DFT results

compound; symmetry; case; observed; functional; remark; result
zinc blende BiGa; F-43m; -; -; r2SCAN+rVV10; -; net magnetization 0.00 μB per atom
PbTi3C2; P63/mmc; -; -; r²SCAN; -; B_0 157 GPa
Ni2GdB2; C2/c; -; -; r²SCAN; -; E_form -0.55 eV/atom
Pd5TmAs; P4/mmm; -; -; r²SCAN; 4f moments left out; net magnetization 0.00 μB per atom
Ba5Nb4O15; P-3m1; -; -; r²SCAN; -; B_0 122 GPa
GaInO3 II; -; -; volume 11.42 Å³/atom (diffraction); r2SCAN+rVV10; -; volume per atom 11.4 Å3/atom
stannite GaZn2CuS4; -; -; -; r²SCAN; -; "crystal density 4.27 g/cm^3; signed distance to the hull of all other phases (positive above) 3 meV atom⁻¹"
Heusler Pd2MnAl; Fm-3m; -; -; r²SCAN; the magnetic order is undecided; net magnetization 1.09 μB per atom
IrMn5; Cmmm; (101) surface; -; r²SCAN; -; surface energy σ 2.04 J m⁻²
ScMn3Bi4O12; C2; -; -; HSE06; -; "HSE06 Young's modulus 145 GPa; elastic shear modulus 59 GPa; elastic bulk modulus 88 GPa; minimum single-crystal shear modulus G_min 42.2 GPa; minimum of the anisotropic Poisson's ratio 0.055"
alumotantite (TaAlO4); -; -; -; G0W0@r2SCAN; -; computed E_g,dir − E_g (G0W0, no excitonic effects) 0.14 eV
olivine-type Mn2SiS4; Pnma; transition: Néel; -; HSE06 fit to orders, Monte Carlo; -; T_N (HSE06, fit to magnetic configurations) 92 K
BiTaO4; Pnna; -; -; r²SCAN; -; B_0 105 GPa
MoYB4; Pbam; without spin polarization; -; r²SCAN; -; E_form -0.67 eV/atom
MgHg2Cd2Te5; I-4m2; -; -; HSE06, with r2SCAN's spin-orbit correction; -; computed absorber band gap in the cell 0.81 eV
V3AsN; Cmcm; -; -; PBEsol; -; B_0 216 GPa